First-principles data

WMoPt₂ (Cmmm, No. 65); HSE12; N(E) within ~0.2 eV of E_F: 0.545 states/eV per atom; average band velocity magnitude at E_F: 4.527 10⁵ m/s
D03 triiron silicide, -2.4% strain applied along the [110] axis; DFT-PBEsol; min. optical phonon freq. at Γ (imag. as negative): 264.9 cm-1
TiCoSi (P6₃mc, No. 186); DFT-HSE06 (remark: without LO-TO splitting); highest phonon wavenumber at q = 0 (without LO–TO splitting): 397 cm-1
MgCdZnO₃ (P3m1, No. 156); DFT-r2SCAN; V/N: 13.3 Å³/atom
Cu₃AsS₄ (P4̄3m, No. 215), at p = 0.5 GPa; PBEsol+D3(BJ); N(E) within ~0.2 eV of E_F: 0.265 states/eV per atom
zinc gallate (ZnGa₂O₄) (Imma, No. 74); HISS; calculated E_g: 4.62 eV
Ag₂In₂Sb (P3̄m1, No. 164); DFT (LDA) (remark: doubtful: it includes the strain energy of another functional's geometry); formation energy per atom: 0.09 eV per atom
In₂Ga₃As₅ (Imm2, No. 44); LAK (remark: doubtful: it includes the strain energy of another functional's geometry); formation energy per atom: -0.44 eV per atom
Cu2ZnGeTe4 (I-4); PBEsol+U (remark: doubtful: the gap is so narrow that the bands may be crossed or inverted); calculated E_g: 0.04 eV
SrNbIr2Al (I-4m2); DFT-PBEsol; N(E) within ~0.2 eV of E_F: 0.961 states/eV per atom; G_H: 33.40 GPa; E_Hill: 92.74 GPa; C11: 160.8 GPa; C12: 124.8 GPa; C13: 120.2 GPa
Zn₂Si₂PSb₃ (C2, No. 5); DFT-HSE06; min. optical phonon freq. at Γ (imag. as negative): 66.26 cm-1
CaCu₂GaGe (I4mm, No. 107); DFT-HSE06; V/N: 17.9 Å³/atom
In₃PO₇ (R3m, No. 160); DFT-r2SCAN; D_calc: 5.293 g/cm^3; average nearest-neighbor distance: 1.798 Å; lattice constant a: 8.445 Å; lattice parameter c: 7.427 Å; avg. NN distance at the In site (5 neighbors): 2.128 Å
HfZrSe₂Te₂ (Pm, No. 6); r2SCAN+D3(BJ); min. optical phonon freq. at Γ (imag. as negative): 67.74 cm-1
silver tantalate (AgTaO₃) (C2/m, No. 12), biaxial ε_∥ = -1.6%, (010) plane; DFT-r2SCAN; V/N: 14.1 Å³/atom [measured: unstrained AgTaO3 (R3c): volume = 12.10 Å³/atom (diffraction)]
InAl₃P₄ (P4̄m2, No. 115); DFT-r2SCAN; lattice constant a: 3.941 Å; lattice parameter c: 11.17 Å; D_calc: 3.061 g/cm^3; average nearest-neighbor distance: 2.395 Å; minimum first-shell coordination distance d_min of In: 2.524 Å; longest In bond length in the first coordination shell: 2.524 Å